Calculated properties

| Formula | Space group | System | measured | Functional | Result |
|---|---|---|---|---|---|
| intermetallic Ba<sub>3</sub>Pd<sub>4</sub>Zn<sub>4</sub> | I-43m, #217 | - | - | r2SCAN | cell parameter a 8.011 Å; density ρ 7.101 g/cm3; average nearest-neighbor distance 2.723 Å; shortest interatomic distance d<sub>min</sub> 2.511 Å |
| intermetallic Fe<sub>9</sub>CoPt<sub>2</sub> | P4/mmm, #123 | Ag-for-Fe substitution (Ag<sub>Fe</sub>) (site 3 of 4), 1/18 substitution | - | PBEsol | cell parameter a 4.023 Å; length of lattice vector c 9.090 Å; average bond length at the dopant site (14 nearest neighbors) 2.773 Å; change in average atomic volume 1.802 % |
| InNbO<sub>4</sub> (indium niobium oxide) | P2/c, #13 | Ga-for-Nb substitution (Ga<sub>Nb</sub>), 1/4 substitution | - | HSE06 | cell parameter a 4.809 Å; unit-cell parameter b 5.806 Å; length of lattice vector c 5.167 Å; average bond length at the dopant site (6 nearest neighbors) 1.978 Å; change in average atomic volume 0.076 % |
| In2AlAs3 | C2221 | - | - | r2SCAN | cell parameter a 5.967 Å; unit-cell parameter b 17.82 Å; length of lattice vector c 5.960 Å |
| Al<sub>4</sub>NP<sub>2</sub>As | Pmm2, #25 | - | - | r2SCAN | cell parameter a 3.725 Å; unit-cell parameter b 3.728 Å; length of lattice vector c 10.29 Å; density ρ 3.008 g/cm3; average nearest-neighbor distance 2.230 Å; average distance from As to its 4 nearest neighbors 2.391 Å |
| AlB2-type MgB2 | P6/mmm | Ta substituting for Mg, 1 in 18 | - | r2SCAN | cell parameter a 3.068 Å; length of lattice vector c 3.493 Å; average bond length at the dopant site (12 nearest neighbors) 2.446 Å; change in average atomic volume -0.557 % |
| Y3ZnN | Pnma | Ga substituting for Zn, 1 in 8 | - | PBEsol | cell parameter a 6.686 Å; unit-cell parameter b 9.353 Å; length of lattice vector c 6.599 Å; average bond length at the dopant site (5 nearest neighbors) 3.019 Å; change in average atomic volume 0.053 % |
| Pd<sub>5</sub>Se<sub>4</sub> (palladium selenide) | P2<sub>1</sub>/c, #14 | P-for-Se substitution (P<sub>Se</sub>) (site 1 of 2), 1/16 substitution | - | r2SCAN | cell parameter a 6.655 Å; unit-cell parameter b 4.630 Å; length of lattice vector c 11.15 Å; average bond length at the dopant site (4 nearest neighbors) 2.330 Å; change in average atomic volume -0.826 % |
| Rh2O3(II)-type Al<sub>2</sub>O<sub>3</sub> | - | Au-for-Al substitution (Au<sub>Al</sub>), 1/16 substitution | - | HSE06 | cell parameter a 7.065 Å; unit-cell parameter b 4.845 Å; length of lattice vector c 4.984 Å; average bond length at the dopant site (6 nearest neighbors) 2.128 Å; change in average atomic volume 3.104 % |
| intermetallic Ta<sub>2</sub>Co | I4/mcm, #140 | Sn-for-Co substitution (Sn<sub>Co</sub>), 1/8 substitution | - | r2SCAN | cell parameter a 6.182 Å; length of lattice vector c 4.985 Å; average bond length at the dopant site (10 nearest neighbors) 2.733 Å; change in average atomic volume 3.806 % |
| YCo5 | P6/mmm | Cu substituting for Co (6-fold site), 6.67% Cu | - | PBEsol | cell parameter a 4.835 Å; length of lattice vector c 3.902 Å; average bond length at the dopant site (6 nearest neighbors) 2.414 Å; change in average atomic volume 0.423 % |
| rutile IrO<sub>2</sub> | - | Zn-for-Ir substitution (Zn<sub>Ir</sub>), 1/8 substitution | - | r2SCAN | cell parameter a 4.491 Å; length of lattice vector c 3.154 Å; average bond length at the dopant site (6 nearest neighbors) 2.026 Å; change in average atomic volume -0.064 % |
| η2-CuAl | - | Hg-for-Al substitution (Hg<sub>Al</sub>) (next to 3 Al and 8 Cu), 5% Hg substitution | - | r2SCAN | cell parameter a 12.04 Å; unit-cell parameter b 4.092 Å; length of lattice vector c 6.867 Å; average bond length at the dopant site (11 nearest neighbors) 2.747 Å; change in average atomic volume 1.274 % |
| AgInSe<sub>2</sub> (silver indium selenide) | R-3m, #166 | As-for-In substitution (As<sub>In</sub>), 1/7 substitution | - | r2SCAN | cell parameter a 3.946 Å; length of lattice vector c 19.89 Å; average bond length at the dopant site (6 nearest neighbors) 2.741 Å; change in average atomic volume -0.936 % |
| intermetallic Au<sub>2</sub>Zn<sub>2</sub>In | I4/mmm, #139 | - | - | r2SCAN | cell parameter a 3.731 Å; length of lattice vector c 13.18 Å; density ρ 11.58 g/cm3; average nearest-neighbor distance 2.713 Å; shortest interatomic distance d<sub>min</sub> 2.638 Å |
| Ag<sub>2</sub>PO<sub>4</sub> | Fddd, #70 | - | - | PBEsol | cell parameter a 5.270 Å; unit-cell parameter b 11.80 Å; length of lattice vector c 11.81 Å |
| litharge (PbO) | - | Ag-for-Pb substitution (Ag<sub>Pb</sub>), 12.5% Ag substitution | - | r²SCAN+D3(BJ) | cell parameter a 4.029 Å; length of lattice vector c 4.871 Å; average bond length at the dopant site (4 nearest neighbors) 2.132 Å; change in average atomic volume -1.401 % |
| HgTe (mercury telluride) | F-43m, #216 | Bi-for-Te substitution (Bi<sub>Te</sub>), 1/16 substitution | - | r2SCAN | cell parameter a 6.579 Å; average bond length at the dopant site (4 nearest neighbors) 2.813 Å; change in average atomic volume 0.287 % |
| BaScSi (barium scandium silicide) | P4/nmm, #129 | Al-for-Si substitution (Al<sub>Si</sub>), 1/8 substitution | - | r2SCAN | cell parameter a 4.871 Å; length of lattice vector c 7.497 Å; average bond length at the dopant site (4 nearest neighbors) 2.864 Å; change in average atomic volume 1.544 % |
| Sn<sub>4</sub>Ge<sub>4</sub>S<sub>3</sub>Se<sub>5</sub> | Pm, #6 | - | - | r²SCAN+rVV10 | cell parameter a 9.016 Å; unit-cell parameter b 3.905 Å; length of lattice vector c 11.12 Å |
| cinnabar-type HgSe | - | - | - | PBEsol | cell parameter a 4.260 Å; length of lattice vector c 9.694 Å |
| TiS<sub>3</sub> (titanium sulfide) | P2<sub>1</sub>/m, #11 | Al-for-Ti substitution (Al<sub>Ti</sub>), 1/8 substitution | - | r²SCAN+D3(BJ) | cell parameter a 4.972 Å; unit-cell parameter b 3.424 Å; length of lattice vector c 8.850 Å; average bond length at the dopant site (8 nearest neighbors) 2.617 Å; change in average atomic volume 1.642 % |
| Sc<sub>3</sub>In<sub>2</sub>AlN<sub>6</sub> (scandium indium aluminum nitride) | P-3m1, #164 | - | - | r2SCAN | cell parameter a 3.194 Å; length of lattice vector c 15.42 Å |
| Sr<sub>5</sub>Bi<sub>3</sub>O (strontium bismuth oxide) | Fmmm, #69 | - | - | PBEsol | cell parameter a 12.35 Å; unit-cell parameter b 12.40 Å; length of lattice vector c 15.24 Å |
| Hf<sub>7</sub>C<sub>2</sub>N<sub>5</sub> | I4/mmm, #139 | Mo-for-Hf substitution (Mo<sub>Hf</sub>) (site 3 of 4), 7.14% Mo substitution | - | r2SCAN | cell parameter a 3.204 Å; length of lattice vector c 31.97 Å; average bond length at the dopant site (6 nearest neighbors) 2.293 Å; change in average atomic volume -1.095 % |
| W3GeSi5 | Fmm2 | - | - | r2SCAN | cell parameter a 4.571 Å; unit-cell parameter b 13.71 Å; length of lattice vector c 7.863 Å |
| PbK<sub>2</sub>SeTe | P2<sub>1</sub>/m, #11 | - | - | HSE06 | cell parameter a 9.462 Å; unit-cell parameter b 4.577 Å; length of lattice vector c 9.920 Å; density ρ 3.904 g/cm3; average nearest-neighbor distance 2.992 Å; ∠(a, c) of the conventional cell 103.1 ° |
| intermetallic Sc<sub>2</sub>CoAl<sub>3</sub> | P6<sub>3</sub>/mmc, #194 | Ni-for-Co substitution (Ni<sub>Co</sub>), 16.7% Ni substitution | - | r2SCAN | cell parameter a 5.266 Å; length of lattice vector c 8.233 Å; average bond length at the dopant site (6 nearest neighbors) 2.556 Å; change in average atomic volume 0.159 % |
| SrSc<sub>2</sub>Te<sub>4</sub> (strontium scandium telluride) | P2<sub>1</sub>/m, #11 | Cl-for-Te substitution (Cl<sub>Te</sub>) (next to 3 Sc), 1/16 substitution | - | r2SCAN | cell parameter a 4.258 Å; unit-cell parameter b 14.60 Å; length of lattice vector c 7.243 Å; average bond length at the dopant site (3 nearest neighbors) 2.889 Å; change in average atomic volume -1.577 % |
| Zr5Ge3 | Fmmm | Si substituting for Ge (9-fold site), 1 in 12 | - | r2SCAN | cell parameter a 10.03 Å; unit-cell parameter b 10.03 Å; length of lattice vector c 12.54 Å; average bond length at the dopant site (9 nearest neighbors) 2.763 Å; change in average atomic volume -0.291 % |
| orthorhombic CuLa<sub>2</sub>O<sub>4</sub> | - | - | a = 5.372, b = 13.188, c = 5.42 Å (powder X-ray diffraction, on the paper's own axes) | r2SCAN | cell parameter a 5.314 Å; unit-cell parameter b 13.16 Å; length of lattice vector c 5.451 Å |
| BeMgSi<sub>2</sub>P<sub>4</sub> | I-4, #82 | Sb-for-Si substitution (Sb<sub>Si</sub>) (site 2 of 2), 1/10 substitution | - | r2SCAN | cell parameter a 5.404 Å; length of lattice vector c 10.47 Å; average bond length at the dopant site (4 nearest neighbors) 2.592 Å; change in average atomic volume 2.103 % |